Calculated properties

rev-vdW-DF2 gives Mg2RuAg (P4/mmm) (remark: doubtful: it includes the strain energy of another functional's geometry) an enthalpy of formation of -0.05 eV/atom. r2SCAN gives Hg₂CuBSe₂S₂ (P-4, #81) (periodic 2/2 multilayer) an enthalpy of formation of -0.25 eV/atom. PBEsol predicts that HgAg₂Li₂Hf (Cm, #8) has an enthalpy of formation of -0.06 eV/atom. HSE06 predicts that Cs2Al2BiAsH2 (P3m1) (1 + 1 superlattice) has an enthalpy of formation of -0.40 eV/atom. LDA predicts that L12 PtNi3 (Pm-3m) has an enthalpy of formation of -0.05 eV/atom. PBEsol gives β-Cr2N (P-31m) an enthalpy of formation of -0.54 eV/atom. Experimentally, it has a formation enthalpy of -27.3 kcal/mol (298 K). PBEsol predicts that NiRuVHf (P4mm, #99) has an enthalpy of formation of -0.32 eV/atom. vdW-DF-C09 gives LuHBr₂ (P6₃/mmc, #194) (remark: doubtful: it includes the strain energy of another functional's geometry) an enthalpy of formation of -1.93 eV/atom. TPSS predicts that AlKSb (C2/m, #12) (remark: doubtful: it includes the strain energy of another functional's geometry) has an enthalpy of formation of -0.30 eV/atom. HSE06 predicts that TaMgCaN₃ (C2, #5) has an enthalpy of formation of -1.20 eV/atom. PET-OMat-S (machine-learned potential) predicts that RhIr₂Co₂ (P4/m, #83) (periodic 1/1 multilayer) has an enthalpy of formation of 0.04 eV/atom. PET-MAD-S 1.6 (machine-learned potential) gives MgGeSb2 (I-42d) an enthalpy of formation of -0.13 eV/atom. RPA@r2SCAN predicts that titanium monotelluride (P-6m2, #187) has an enthalpy of formation of -0.74 eV/atom. BLYP gives CuAl2-type dimolybdenum boride (remark: doubtful: it includes the strain energy of another functional's geometry) an enthalpy of formation of -0.21 eV/atom. Measurements on it find a formation enthalpy of -25.5 kcal/mol (298 K). PBEsol predicts that V2Co3Rh3 (R-3m) (1 + 1 superlattice) has an enthalpy of formation of -0.25 eV/atom. PBEsol predicts that AgPtIr₂W₂Mo₂ (Pmm2, #25) (periodic 1/1 multilayer) has an enthalpy of formation of -0.10 eV/atom. HSE06 predicts that SnCdPb₂Se₄ (P2/m, #10) (remark: doubtful: it includes the strain energy of another functional's geometry) has an enthalpy of formation of -0.54 eV/atom. r2SCAN gives CoTeS (Pmn21) an enthalpy of formation of -0.28 eV/atom. RPA@r2SCAN gives LiCo2Si (Fm-3m) an enthalpy of formation of -0.29 eV/atom. r2SCAN+rVV10 predicts that GaAlTa₂Nb₂ (P-3m1, #164) (periodic 2/2 multilayer) (remark: doubtful: it includes the strain energy of another functional's geometry) has an enthalpy of formation of -0.22 eV/atom. PBEsol gives Al₂GaInSb₂As₂ (P222, #16) (periodic 2/2 multilayer) an enthalpy of formation of 0.00 eV/atom. PBEsol predicts that CuZr₂AsP (P3m1, #156) (periodic 2/2 multilayer) has an enthalpy of formation of -0.99 eV/atom. PBEsol gives MgHgCd2Se4 (I-4) (1 + 1 superlattice) an enthalpy of formation of -0.62 eV/atom. r2SCAN predicts that NbNaKCl₂Br₄ (C2/m, #12) (periodic 2/2 multilayer) has an enthalpy of formation of -1.60 eV/atom. r2SCAN predicts that FeMoV₃Ti₃ (R3, #146) (periodic 1/1 multilayer) has an enthalpy of formation of 0.09 eV/atom. r2SCAN gives Mn2FeCo (Amm2) (1 + 1 superlattice) (remark: doubtful: a missing or small moment may come from starting with too little spin, or none) an enthalpy of formation of 0.52 eV/atom. r2SCAN predicts that RhIrV₂ (Cmmm, #65) (periodic 2/2 multilayer) has an enthalpy of formation of -0.52 eV/atom. PET-OMat-S (machine-learned potential) predicts that V₄Ta₂TiZrGe₄ (Pmm2, #25) (periodic 1/1 multilayer) has an enthalpy of formation of -0.51 eV/atom. optB86b-vdW predicts that PtMg₂Ba (Cmcm, #63) (remark: doubtful: it includes the strain energy of another functional's geometry) has an enthalpy of formation of -0.60 eV/atom. r2SCAN gives americium triiodide (P6₃/m, #176) an enthalpy of formation of -1.50 eV/atom. OFR2 predicts that CsRbCd₂SbBi (Pmm2, #25) (periodic 1/1 multilayer) (remark: doubtful: it includes the strain energy of another functional's geometry) has an enthalpy of formation of -0.42 eV/atom. LDA predicts that Cu₃Pt (I4/mmm, #139) (remark: doubtful: it includes the strain energy of another functional's geometry) has an enthalpy of formation of -0.11 eV/atom. In experiments on Cu3Pt (Pm-3m), the formation enthalpy is -43.19 kJ/mol (powder, direct synthesis calorimetry).